{"compound": "PtSSe", "space_group": "P3m1", "system": "P3m1 order with 25% unlike pairs", "method": "HSE06@PBE", "remark": "doubtful: the step to a band edge, which was taken from another method's bands, may not hold here", "calculated electronic band gap [eV]": 0.4}
{"compound": "Fe-Ni compound Fe₄Ni", "space_group": "R-3m", "method": "DFT (PBE)", "remark": "doubtful", "net magnetic moment μ [μB/atom]": 2.2, "lab value": "Fe0.8Ni0.2 (alloy): saturation moment per atom 2.22 μB"}
{"compound": "14H-SiC", "space_group": "P3m1", "system": "-0.8% uniaxial strain along [1-100]", "method": "r2SCAN+D3(BJ)", "calculated electronic band gap [eV]": 2.1, "lab value": "unstrained SiC (4H, P63mc): band gap 3.2 eV (298 K)"}
{"compound": "yttrium aluminum oxide YAl₃O₆", "space_group": "R-3", "method": "MACE-MPA-0+D3(BJ) (machine-learned potential)", "bulk modulus K [GPa]": 172}
{"compound": "Cd4HfSnO8", "space_group": "P2/m", "system": "at 2.5 GPa", "method": "TPSS", "remark": "doubtful", "direction-averaged hole mass mh (harmonic mean) [m0]": 2.112}
{"compound": "tetragonal GeO₂", "method": "DFT (PBE)", "cell volume per atom [Å3/atom]": 10, "lab value": "volume 9.20 Å³/atom (diffraction)"}
{"compound": "Ru-Fe-Sn compound RuFe₃Sn₄", "space_group": "R3", "method": "PET-OMat-S (machine-learned potential)", "elastic stiffness coefficient c44 [GPa]": 35.72, "Poisson's ratio from the Hill-averaged bulk and shear moduli": 0.293, "polycrystalline P-wave velocity [km s⁻¹]": 3.846, "shear sound speed (polycrystalline) [km s⁻¹]": 2.079, "θD from the mean sound velocity [K]": 267.6}
{"compound": "Al-Ag-Cu compound Al₂AgCu", "space_group": "P-6m2", "method": "PET-OMat-S (machine-learned potential)", "ΔHf [eV/atom]": -0.1}
{"compound": "SrPbZr2O6", "space_group": "I-42m", "method": "DFT (PBEsol)", "remark": "doubtful", "direction-averaged hole mass mh (harmonic mean) [m0]": 1.661}
{"compound": "CsNiCl3", "space_group": "P63/mmc", "system": "+2.4% uniaxial strain along [0001]", "method": "MACE-MPA-0+D3(BJ) (machine-learned potential)", "strain energy per atom [meV/atom]": 2.394, "uniaxial stress (tension positive) [GPa]": 1.200}
{"compound": "InAl3", "space_group": "P-6m2", "system": "on the lattice of CdAl3", "method": "DFT (PBEsol)", "minimum optical phonon frequency ω_min at the Γ point (imaginary modes negative) [cm⁻¹]": 44.63}
{"compound": "GeMoTe₃", "system": "isolated sheet", "method": "DFT (PBE)", "remark": "not the ground state; doubtful: the gap is so narrow that the bands may be crossed or inverted", "calculated minimum direct band gap [eV]": 0.058}